Computed values

AgBi2O2I3 (P21/m) / r2SCAN+rVV10 / volume 27.2 Å³/atom
NaIn4Br5 (Cmcm) / r2SCAN+rVV10 / formation energy -0.91 eV/atom
Cs3Sb2Cl9 (cesium antimony chloride) (R3m) / HSE06 / computed least direct gap 3.93 eV [measured: Cs3Sb2Cl9 (orthorhombic beta phase, Pnma): optical gap = 2.98 eV (UV-vis diffuse reflectance)]
EuTh(BO3)2 (R-3) / r2SCAN / computed band gap 0.72 eV
Mn2FeSi (F-43m), NSP calculation / r2SCAN / volume 10.4 Å³/atom
K2Ag2F9 (C2/m) / r2SCAN (remark: the magnetic order is undecided) / magnetic moment 0.00 μB/atom
YFe4B8 (Fmmm), NSP calculation / r2SCAN / volume 9.1 Å³/atom
Rb5Mn6Sb4As2 (I4/mmm) / PBE / largest atomic moment 3.61 μB / magnetisation 0.00 T / size of the spin polarisation at Fermi level 0.0 % / lead of parallel spins over the best other order -291 meV per magnetic atom
Li2CrO3 (Immm) / r2SCAN+U / magnetic moment 0.33 μB/atom
AlSbSiO6 (P312) / AFQMC on cohesion (against r2SCAN) / correction by AFQMC to the cohesive energy -0.01 eV per atom
NaHfIrSn (F-43m) / r2SCAN / magnetic moment 0.00 μB/atom
Sr2NiRhO6 (I4/m) / r2SCAN+U / volume 12.0 Å³/atom
LiAgIn2Se4 (I-4) / r2SCAN / magnetic moment 0.00 μB/atom
CsSmZrSe4 (C2/m) / the learned potential PET-OMat, at its own relaxed structure and not DFT's / volume, as a learned potential alone relaxes it 31.57 Å³ per atom / formation energy, as a learned potential alone relaxes it -1.485 eV per atom / energy above rivals, as a learned potential alone relaxes it 101 meV per atom
Ca2RuTcO6 (P21/c) / r2SCAN / formation energy -2.25 eV/atom
NaLuO2 (R-3m) / r2SCAN+rVV10 / magnetic moment 0.00 μB/atom